formula	symmetry	system	functional	result	lab value
Ti$_3$HfCN$_3$	P4/mmm	-	HSE06	elastic tensor component C$_{33}$ 548.7 GPa; elastic tensor component C$_{44}$ 187.9 GPa; Poisson's ratio (Hill) 0.219; longitudinal wave velocity of the polycrystalline aggregate 8.511 km s⁻¹; transverse wave speed c$_T$ in a polycrystalline solid 5.106 km s⁻¹; θ$_D$ from elastic constants 776.8 K	-
Mg$_2$Pt$_2$ZnIn	P-4m2	-	PBEsol	elastic tensor component C$_{33}$ 116.2 GPa; elastic tensor component C$_{44}$ 11.13 GPa; Poisson's ratio (Hill) 0.418; longitudinal wave velocity of the polycrystalline aggregate 3.589 km s⁻¹; transverse wave speed c$_T$ in a polycrystalline solid 1.349 km s⁻¹; θ$_D$ from elastic constants 169.0 K	-
KHBr$_2$	R-3m	-	HSE06	elastic tensor component C$_{33}$ 20.24 GPa; elastic tensor component C$_{44}$ 1.16 GPa; Poisson's ratio (Hill) 0.411; longitudinal wave velocity of the polycrystalline aggregate 2.299 km s⁻¹; transverse wave speed c$_T$ in a polycrystalline solid 0.894 km s⁻¹; θ$_D$ from elastic constants 90.22 K	-
CaSr3Pd	I4mm	-	HSE06	elastic tensor component C$_{33}$ 23.51 GPa; elastic tensor component C$_{44}$ 9.88 GPa; Poisson's ratio (Hill) 0.231; longitudinal wave velocity of the polycrystalline aggregate 3.176 km s⁻¹; transverse wave speed c$_T$ in a polycrystalline solid 1.879 km s⁻¹; θ$_D$ from elastic constants 174.7 K	-
HfNi$_6$Ge$_6$	P6/mmm	-	PBEsol	elastic tensor component C$_{33}$ 383.6 GPa; elastic tensor component C$_{44}$ 65.42 GPa; Poisson's ratio (Hill) 0.316; longitudinal wave velocity of the polycrystalline aggregate 5.321 km s⁻¹; transverse wave speed c$_T$ in a polycrystalline solid 2.759 km s⁻¹; θ$_D$ from elastic constants 390.4 K	-
Ta$_3$Pd$_2$PtIn$_3$	P-62m	-	PBEsol	elastic tensor component C$_{33}$ 198.9 GPa; elastic tensor component C$_{44}$ 61.31 GPa; Poisson's ratio (Hill) 0.372; longitudinal wave velocity of the polycrystalline aggregate 4.212 km s⁻¹; transverse wave speed c$_T$ in a polycrystalline solid 1.899 km s⁻¹; θ$_D$ from elastic constants 246.4 K	-
Ce$_2$ZnNiN	P4/mmm	-	r2SCAN	elastic tensor component C$_{33}$ 158.9 GPa; elastic tensor component C$_{44}$ 42.28 GPa; Poisson's ratio (Hill) 0.303; longitudinal wave velocity of the polycrystalline aggregate 4.604 km s⁻¹; transverse wave speed c$_T$ in a polycrystalline solid 2.449 km s⁻¹; θ$_D$ from elastic constants 309.1 K	-
CdMg$_5$Te$_6$	P3m1	-	r2SCAN	elastic tensor component C$_{33}$ 63.92 GPa; elastic tensor component C$_{44}$ 12.08 GPa; Poisson's ratio (Hill) 0.339; longitudinal wave velocity of the polycrystalline aggregate 3.737 km s⁻¹; transverse wave speed c$_T$ in a polycrystalline solid 1.845 km s⁻¹; θ$_D$ from elastic constants 190.4 K	-
RbAgSiCl6	P312	-	PBEsol	elastic tensor component C$_{33}$ 16.22 GPa; elastic tensor component C$_{44}$ 6.58 GPa	-
CrPt5	P4/mmm	-	PBEsol	elastic tensor component C$_{33}$ 402.0 GPa; elastic tensor component C$_{44}$ 90.80 GPa; largest atomic spin magnetic moment 0.410 μ_B; Poisson's ratio (Hill) 0.344; longitudinal wave velocity of the polycrystalline aggregate 4.611 km s⁻¹; transverse wave speed c$_T$ in a polycrystalline solid 2.246 km s⁻¹	-
tetragonal AgGaS$_2$	-	-	PBEsol	elastic tensor component C$_{33}$ 85.30 GPa; elastic tensor component C$_{44}$ 25.64 GPa; Poisson's ratio (Hill) 0.365; longitudinal wave velocity of the polycrystalline aggregate 4.587 km s⁻¹; transverse wave speed c$_T$ in a polycrystalline solid 2.115 km s⁻¹; θ$_D$ from elastic constants 257.4 K	C33 = 75.8 GPa (chalcopyrite, Brillouin scattering), C44 = 24.9 GPa (average of published measurements), Poisson's ratio = 0.37, Debye temperature = 255 K
NaNi$_2$Ga	P6$_3$/mmc	-	HSE06	elastic tensor component C$_{33}$ 43.59 GPa; elastic tensor component C$_{44}$ 8.66 GPa; Poisson's ratio (Hill) 0.238	-
KSrSb	P63/mmc	-	LDA	elastic tensor component C$_{33}$ 54.71 GPa; elastic tensor component C$_{44}$ 22.24 GPa; Poisson's ratio (Hill) 0.234; longitudinal wave velocity of the polycrystalline aggregate 3.682 km s⁻¹; transverse wave speed c$_T$ in a polycrystalline solid 2.169 km s⁻¹; θ$_D$ from elastic constants 224.2 K	-
BaPt3Cu2	P6/mmm	-	HSE06	elastic tensor component C$_{33}$ 229.6 GPa; elastic tensor component C$_{44}$ 54.85 GPa; Poisson's ratio (Hill) 0.294; longitudinal wave velocity of the polycrystalline aggregate 4.038 km s⁻¹; transverse wave speed c$_T$ in a polycrystalline solid 2.180 km s⁻¹; θ$_D$ from elastic constants 275.7 K	-
CdTa$_2$O$_6$	P4$_2$/mnm	-	r2SCAN	elastic tensor component C$_{33}$ 380.8 GPa; elastic tensor component C$_{44}$ 59.60 GPa; Poisson's ratio (Hill) 0.330; longitudinal wave velocity of the polycrystalline aggregate 6.068 km s⁻¹; transverse wave speed c$_T$ in a polycrystalline solid 3.054 km s⁻¹; θ$_D$ from elastic constants 439.5 K	-
Al$_3$NiPt	P3m1	-	r2SCAN	elastic tensor component C$_{33}$ 317.1 GPa; elastic tensor component C$_{44}$ 93.24 GPa; Poisson's ratio (Hill) 0.260; longitudinal wave velocity of the polycrystalline aggregate 6.014 km s⁻¹; transverse wave speed c$_T$ in a polycrystalline solid 3.426 km s⁻¹; θ$_D$ from elastic constants 461.9 K	-
Y2CN2O2	P63/mmc	-	r2SCAN	elastic tensor component C$_{33}$ 249.7 GPa; elastic tensor component C$_{44}$ 8.18 GPa; Poisson's ratio (Hill) 0.402	-
CrN2	P-6m2	-	vdW-DF	elastic tensor component C$_{33}$ 1083 GPa; elastic tensor component C$_{44}$ 222.4 GPa; Poisson's ratio (Hill) 0.208; longitudinal wave velocity of the polycrystalline aggregate 10.54 km s⁻¹; transverse wave speed c$_T$ in a polycrystalline solid 6.403 km s⁻¹; θ$_D$ from elastic constants 1043 K	-
HgP2	R3m	-	rev-vdW-DF2	elastic tensor component C$_{33}$ 31.82 GPa; elastic tensor component C$_{44}$ 3.69 GPa; Poisson's ratio (Hill) 0.275; reciprocal of the direction-averaged inverse hole effective mass 0.365 mₑ	-
KYZnCl$_6$	P312	-	PBEsol	elastic tensor component C$_{33}$ 15.15 GPa; elastic tensor component C$_{44}$ 7.10 GPa; Poisson's ratio (Hill) 0.322; longitudinal wave velocity of the polycrystalline aggregate 3.186 km s⁻¹; transverse wave speed c$_T$ in a polycrystalline solid 1.634 km s⁻¹; θ$_D$ from elastic constants 178.3 K	-
Y2SnC	P63/mmc	-	HSE06	elastic tensor component C$_{33}$ 180.5 GPa; elastic tensor component C$_{44}$ 54.53 GPa; Poisson's ratio (Hill) 0.218; longitudinal wave velocity of the polycrystalline aggregate 5.332 km s⁻¹; transverse wave speed c$_T$ in a polycrystalline solid 3.201 km s⁻¹; θ$_D$ from elastic constants 374.3 K	-
Tl$_2$Se	P-3m1	-	r2SCAN	elastic tensor component C$_{33}$ 15.53 GPa; elastic tensor component C$_{44}$ 14.61 GPa; Poisson's ratio (Hill) 0.291; longitudinal wave velocity of the polycrystalline aggregate 1.880 km s⁻¹; transverse wave speed c$_T$ in a polycrystalline solid 1.021 km s⁻¹; θ$_D$ from elastic constants 105.5 K	-
Hf4Si2CO	P-3m1	-	PBEsol	elastic tensor component C$_{33}$ 261.8 GPa; elastic tensor component C$_{44}$ 122.5 GPa; Poisson's ratio (Hill) 0.303; longitudinal wave velocity of the polycrystalline aggregate 4.992 km s⁻¹; transverse wave speed c$_T$ in a polycrystalline solid 2.654 km s⁻¹; θ$_D$ from elastic constants 360.0 K	-
Zr$_6$ZnBi$_2$	P-62m	-	HSE06	elastic tensor component C$_{33}$ 152.7 GPa; elastic tensor component C$_{44}$ 73.85 GPa; Poisson's ratio (Hill) 0.261; longitudinal wave velocity of the polycrystalline aggregate 4.801 km s⁻¹; transverse wave speed c$_T$ in a polycrystalline solid 2.732 km s⁻¹; θ$_D$ from elastic constants 320.1 K	-
SrCaNI	R-3m	-	HSE06	elastic tensor component C$_{33}$ 91.08 GPa; elastic tensor component C$_{44}$ 25.29 GPa; Poisson's ratio (Hill) 0.248; longitudinal wave velocity of the polycrystalline aggregate 4.451 km s⁻¹; transverse wave speed c$_T$ in a polycrystalline solid 2.576 km s⁻¹; θ$_D$ from elastic constants 291.8 K	-
ZrHfSnTe6	P3m1	-	r²SCAN+rVV10	elastic tensor component C$_{33}$ 29.47 GPa; elastic tensor component C$_{44}$ 9.08 GPa; Poisson's ratio (Hill) 0.251	-
Hf$_2$Cu$_2$GeSiAs$_2$	P-4m2	-	r2SCAN	elastic tensor component C$_{33}$ 185.3 GPa; elastic tensor component C$_{44}$ 74.23 GPa; Poisson's ratio (Hill) 0.255; longitudinal wave velocity of the polycrystalline aggregate 4.991 km s⁻¹; transverse wave speed c$_T$ in a polycrystalline solid 2.862 km s⁻¹; θ$_D$ from elastic constants 374.9 K	-
Mg$_4$IrNiIn$_2$	P-6m2	lattice parameters set to Mg$_4$IrPtIn$_2$ values	HSE06	elastic tensor component C$_{33}$ 110.7 GPa; elastic tensor component C$_{44}$ 22.15 GPa; Poisson's ratio (Hill) 0.335; longitudinal wave velocity of the polycrystalline aggregate 4.155 km s⁻¹; transverse wave speed c$_T$ in a polycrystalline solid 2.072 km s⁻¹; θ$_D$ from elastic constants 257.4 K	-
Pt$_5$Li	P4/mmm	lattice parameters set to Pt$_5$Cu values	PBEsol	elastic tensor component C$_{33}$ 110.8 GPa; elastic tensor component C$_{44}$ 83.12 GPa; Poisson's ratio (Hill) 0.300; longitudinal wave velocity of the polycrystalline aggregate 3.401 km s⁻¹; transverse wave speed c$_T$ in a polycrystalline solid 1.818 km s⁻¹; θ$_D$ from elastic constants 248.3 K	-
KScSSe	R3m	-	LDA	elastic tensor component C$_{33}$ 95.35 GPa; elastic tensor component C$_{44}$ 35.93 GPa; Poisson's ratio (Hill) 0.241; longitudinal wave velocity of the polycrystalline aggregate 5.330 km s⁻¹; transverse wave speed c$_T$ in a polycrystalline solid 3.114 km s⁻¹; θ$_D$ from elastic constants 362.1 K	-
Au$_7$Pt	I4/mmm	-	PBEsol	elastic tensor component C$_{33}$ 209.9 GPa; elastic tensor component C$_{44}$ 45.79 GPa; Poisson's ratio (Hill) 0.423; longitudinal wave velocity of the polycrystalline aggregate 3.417 km s⁻¹; transverse wave speed c$_T$ in a polycrystalline solid 1.251 km s⁻¹; θ$_D$ from elastic constants 165.3 K	-
Li$_2$TlNbO$_4$	I-42m	-	PBEsol	elastic tensor component C$_{33}$ 69.46 GPa; elastic tensor component C$_{44}$ 2.45 GPa; Poisson's ratio (Hill) 0.414	-